Simulation summary

* CaZnGa3 (I-4m2): PET-MAD-S 1.6 (machine-learned potential) shear modulus (VRH average) 30.87 GPa, Hill-averaged Young's modulus 78.89 GPa, elastic stiffness coefficient c11 106.2 GPa, elastic stiffness coefficient c12 27.79 GPa, elastic stiffness coefficient c13 34.79 GPa, elastic stiffness coefficient c33 128.4 GPa
* cubic LiZnP (F-43m, No. 216): PBEsol0 calculated VBM–CBM gap 2.47 eV; vs measured: band gap = 2.12 eV (95 K)
* tetragonal GaAl4P5 (I-4m2, No. 119), lattice fixed to that of GaAl4As5: r²SCAN average nearest-neighbour interatomic distance 2.457 Å, average distance from the P site to its 4 nearest neighbors 2.458 Å
* tetragonal Sr2CaInO (P4/mmm, No. 123): r²SCAN volume per atom 26.5 A^3/atom
* GaAl2BP4 (P3m1): r2SCAN-L E_f -0.41 eV atom⁻¹
* tetragonal Mg4Mn4Si3Ge (I4mm, No. 107), +1.5% axial strain along [110] at fixed cross-section: HISS (remark: not the ground state; doubtful) strain energy Es 1.420 meV atom⁻¹, axial stress under uniaxial loading (tensile positive) 1.783 GPa
* monoclinic ZrGe2O6 (Cm, No. 8): GGA-PBEsol calculated VBM–CBM gap 3.78 eV
* tetragonal Na2HgSiSe4 (I-42m, No. 121): PBEsol+D3(BJ) volume per atom 26.8 A^3/atom